First-principles data

CaZnSSe (space group P3m1) was studied in LDA, where its cell volume per atom equals 25.0 A^3/atom. Within PBEsol, W3MoO12 (space group P4) is found to have a cell parameter a of 5.224 Å, a length of lattice vector c of 7.922 Å, a calculated density of 6.448 g cm⁻³ and a mean nearest-neighbor separation of 1.818 Å. ScBN₂ (space group C2/m) was studied in SevenNet-l3i5 (machine-learned potential) (remark: without LO-TO splitting), where its maximum zone-center phonon frequency (no LO-TO splitting) equals 1094 cm^-1. Within PBE, the strontium tin titanium oxide SrSnTi₂O₆ (space group P4/mmm) is found to have a cell parameter a of 3.944 Å, a length of lattice vector c of 7.893 Å, a calculated density of 5.384 g cm⁻³ and a mean nearest-neighbor separation of 2.133 Å. Measurements on Ta (Im-3m) find a shear modulus of 69.2 GPa (bcc), a Young's modulus of 186 GPa (wire), a C11 of 260.9 GPa (single crystal, 300 K) and a C12 of 158.16 GPa (bcc). Ta (space group Im3̄m) was studied in PBE+D3(BJ)-ATM+SOC, where its DOS within ~0.2 eV of EF equals 1.361 states/eV per atom, its Fermi velocity averaged over the Fermi surface equals 5.835 10⁵ m/s, its Voigt–Reuss–Hill shear modulus equals 74.38 GPa, its Hill-averaged Young's modulus equals 199.1 GPa, its elastic modulus C11 equals 284.7 GPa and its elastic modulus C12 equals 165.9 GPa. Within BLYP, LiCa₃MgB₃N₆ (space group R3̄m) (+2.4% (0001) biaxial strain) is found to have a calculated minimum vertical band gap of 2.498 eV. Within PET-OMat-S (machine-learned potential), the copper manganese bismuth selenide CuMn₂BiSe₄ (space group Cm) is found to have a heat of formation of -0.28 eV per atom. Within PET-MAD-S 1.6 (machine-learned potential), Al₄PAs₂Sb (space group R3m) is found to have a heat of formation of -0.51 eV per atom. In the lab, unstrained RbSn2P3O12 (R-3) shows a volume of 13.39 Å³/atom (293 K, diffraction). RbSn₂P₃O₁₂ (space group R3̄) (-0.8% strain applied along the [0001] axis) was studied in PBEsol, where its cell volume per atom equals 13.5 A^3/atom. Cd₃ZnPbSeTe₄ (space group C222) was studied in rSCAN, where its electron band mass equals 0.20 m₀. Measurements on GaP (sphalerite, F-43m) find a formation enthalpy of -24.8 kcal/mol (298 K, from cell with red phosphorus, emf). the gallium phosphide GaP (space group I4̄m2) was studied in MS2, where its heat of formation equals 0.08 eV per atom. Within vdW-DF-C09, LaLi intermetallic (space group Pm3̄m) is found to have a cell volume per atom of 27.7 A^3/atom.